TiV<sub>2</sub>Ni<sub>3</sub> (P-3); DFT (PBE); a-axis length: 7.143 Å; c: 5.096 Å
Ga2Al2PAs3 (P-4m2), -0.5% biaxial strain in the (001) plane; r2SCAN meta-GGA; a-axis length: 3.959 Å; c: 11.27 Å; mass density: 4.221 g/cm³; mean nearest-neighbour (NN) spacing: 2.423 Å; shortest Al–neighbor distance in the first coordination shell: 2.392 Å; first-shell Al bond distance (max.): 2.442 Å
Li2InAlSe4 (I-4); DFT (PBEsol); a-axis length: 5.902 Å; c: 11.19 Å; mass density: 4.019 g/cm³; mean nearest-neighbour (NN) spacing: 2.455 Å
TiAl (P-6m2), biaxially strained by -3% in the (0001) plane; DFT (PBEsol); a-axis length: 2.759 Å; c: 4.692 Å; mass density: 4.018 g/cm³; mean nearest-neighbour (NN) spacing: 2.759 Å; shortest Al–neighbor distance in the first coordination shell: 2.759 Å; first-shell Al bond distance (max.): 2.836 Å; vs experiment: unstrained TiAl (P4/mmm): density = 3.91 g/cm³
ordered W<sub>0.25</sub>Mo<sub>0.75</sub>N (P3m1), biaxially strained by -1.6% in the (0001) plane; DFT-LDA; a-axis length: 2.773 Å; c: 22.76 Å; mass density: 11.56 g/cm³; mean nearest-neighbour (NN) spacing: 2.122 Å; shortest W–neighbor distance in the first coordination shell: 2.098 Å; first-shell W bond distance (max.): 2.174 Å
LaTiNO2 (I212121); DFT (PBEsol); a-axis length: 5.578 Å; b-axis lattice constant: 5.605 Å; c: 7.726 Å; mass density: 6.401 g/cm³; mean nearest-neighbour (NN) spacing: 2.067 Å
GaAl<sub>2</sub>P<sub>2</sub>As (P3m1); DFT (PBEsol); a-axis length: 3.913 Å; c: 9.579 Å; mass density: 3.406 g/cm³; mean nearest-neighbour (NN) spacing: 2.379 Å
SiO<sub>2</sub> (Ima2), biaxially strained by +1% in the (001) plane; DFT (PBEsol); a-axis length: 9.963 Å; b-axis lattice constant: 8.701 Å; c: 5.157 Å; mass density: 1.785 g/cm³; mean nearest-neighbour (NN) spacing: 1.618 Å; shortest O–neighbor distance in the first coordination shell: 1.613 Å; vs experiment: unstrained SiO2 (amorphous, fused quartz glass): density = 2.2 g/cm³ (293 K)
Pb<sub>3</sub>SnS<sub>2</sub>Se<sub>2</sub> (Pmmm), [100] axis strained uniaxially by -1%; DFT (PBE); a-axis length: 4.261 Å; b-axis lattice constant: 6.074 Å; c: 8.660 Å; mass density: 7.130 g/cm³; mean nearest-neighbour (NN) spacing: 3.020 Å; shortest Pb–neighbor distance in the first coordination shell: 3.030 Å
ScGaAl<sub>6</sub>N<sub>8</sub> (C2/m); DFT (PBEsol); a-axis length: 9.215 Å; b-axis lattice constant: 4.177 Å; c: 8.230 Å; mass density: 4.553 g/cm³; mean nearest-neighbour (NN) spacing: 2.012 Å; lattice angle β of the conventional cell: 116.5 deg
Ti<sub>2</sub>N<sub>2</sub>O (Cc); DFT (PBE); a-axis length: 8.778 Å; b-axis lattice constant: 5.166 Å; c: 5.563 Å; mass density: 4.359 g/cm³; mean nearest-neighbour (NN) spacing: 1.888 Å; lattice angle β of the conventional cell: 122.4 deg
γ-Na<sub>2</sub>Si<sub>2</sub>O<sub>5</sub> (I4<sub>1</sub>/a); DFT (PBEsol); a-axis length: 12.32 Å; c: 7.014 Å; mass density: 2.272 g/cm³; mean nearest-neighbour (NN) spacing: 1.776 Å; vs experiment: a = 11.869, c = 7.176 Å (diffraction); Na2Si2O5 (low-temperature form, P21/c): density = 2.57 g/cm³
Ba<sub>2</sub>YInSe<sub>5</sub> (Cmc2<sub>1</sub>), biaxially strained by +3% in the (001) plane; r2SCAN meta-GGA; a-axis length: 4.417 Å; b-axis lattice constant: 19.57 Å; c: 13.05 Å; mass density: 5.140 g/cm³; mean nearest-neighbour (NN) spacing: 2.822 Å; shortest Se–neighbor distance in the first coordination shell: 2.531 Å; vs experiment: Ba2YInSe5 (Cmc21): a = 4.252, b = 18.74, c = 13.271 Å (153 K, diffraction, on the paper's own axes)
V<sub>2</sub>STe<sub>2</sub> (P3m1), biaxially strained by -3.6% in the (0001) plane; DFT (PBE); a-axis length: 3.680 Å; c: 8.940 Å; mass density: 6.162 g/cm³; mean nearest-neighbour (NN) spacing: 2.468 Å; shortest V–neighbor distance in the first coordination shell: 2.125 Å; first-shell V bond distance (max.): 2.697 Å
Li<sub>2</sub>CdZnF<sub>6</sub> (R3); DFT (PBEsol); a-axis length: 5.228 Å; c: 14.08 Å; mass density: 4.569 g/cm³; mean nearest-neighbour (NN) spacing: 1.971 Å; shortest Li–neighbor distance in the first coordination shell: 1.921 Å; first-shell Li bond distance (max.): 2.181 Å
FeB-type YNi (Pnma), -0.8% biaxial strain in the (001) plane; DFT (PBEsol); a-axis length: 6.978 Å; b-axis lattice constant: 4.041 Å; c: 5.445 Å; mass density: 6.385 g/cm³; mean nearest-neighbour (NN) spacing: 2.654 Å; shortest Y–neighbor distance in the first coordination shell: 2.829 Å; vs experiment: YNi (Pnma): a = 7.12 Å (single crystal, single-crystal rotation and Weissenberg X-ray photographs, on the paper's own axes)
CdI2-type SnSe<sub>2</sub>, [1-100] axis strained uniaxially by +1%; PBE+D3(BJ); a-axis length: 3.868 Å; c: 5.979 Å; mass density: 5.965 g/cm³; mean nearest-neighbour (NN) spacing: 2.732 Å; shortest Sn–neighbor distance in the first coordination shell: 2.732 Å; first-shell Sn bond distance (max.): 2.744 Å; vs experiment: unstrained SnSe2 (CdI2 type (C6), P-3m1): a = 3.799 Å; unstrained SnSe2 (trigonal, P-3m1): density = 6.01 g/cm³
Cu<sub>2</sub>NiSn (Amm2), [010] axis strained uniaxially by -2.4%; DFT (PBEsol); a-axis length: 4.279 Å; b-axis lattice constant: 5.302 Å; c: 9.304 Å; mass density: 9.580 g/cm³; mean nearest-neighbour (NN) spacing: 2.558 Å; shortest Cu–neighbor distance in the first coordination shell: 2.494 Å
LiBiBr<sub>4</sub>, 2D form; DFT (PBEsol); a-axis length: 4.044 Å; b-axis lattice constant: 6.937 Å; mean nearest-neighbour (NN) spacing: 2.779 Å; vertical height h between the lowest and highest atoms: 3.354 Å; shortest Bi–neighbor distance in the first coordination shell: 2.819 Å; first-shell Bi bond distance (max.): 2.887 Å
cubic FeF<sub>3</sub> (Pm-3m); DFT (PBEsol); a-axis length: 3.861 Å; mass density: 3.255 g/cm³; mean nearest-neighbour (NN) spacing: 1.931 Å; shortest Fe–neighbor distance in the first coordination shell: 1.931 Å; first-shell Fe bond distance (max.): 1.931 Å; vs experiment: FeF3 (R-3c): density = 3.52 g/cm³ (293 K)
GaAlNAs (Pmm2); r2SCAN meta-GGA; a-axis length: 3.539 Å; b-axis lattice constant: 3.619 Å; c: 5.010 Å; mass density: 4.804 g/cm³; mean nearest-neighbour (NN) spacing: 2.097 Å; shortest As–neighbor distance in the first coordination shell: 2.349 Å
Fe<sub>2</sub>CoCu (P2/m); DFT (PBE); a-axis length: 4.419 Å; b-axis lattice constant: 2.524 Å; c: 4.425 Å; mass density: 8.386 g/cm³; mean nearest-neighbour (NN) spacing: 2.524 Å; lattice angle β of the conventional cell: 110.0 deg
LaPd<sub>2</sub>Ge<sub>2</sub> (I4/mmm); r2SCAN meta-GGA; a-axis length: 4.385 Å; c: 10.12 Å; mass density: 8.480 g/cm³; mean nearest-neighbour (NN) spacing: 2.689 Å; shortest La–neighbor distance in the first coordination shell: 3.345 Å; first-shell La bond distance (max.): 3.349 Å; vs experiment: a = 4.338, c = 10.063 Å (CeAl2Ga2 type)
Sn<sub>2</sub>GeSiO<sub>8</sub> (Cmm2), [001] axis strained uniaxially by -1.5%; DFT (PBEsol); a-axis length: 6.439 Å; b-axis lattice constant: 6.459 Å; c: 5.937 Å; mass density: 6.269 g/cm³; mean nearest-neighbour (NN) spacing: 1.868 Å; shortest O–neighbor distance in the first coordination shell: 1.790 Å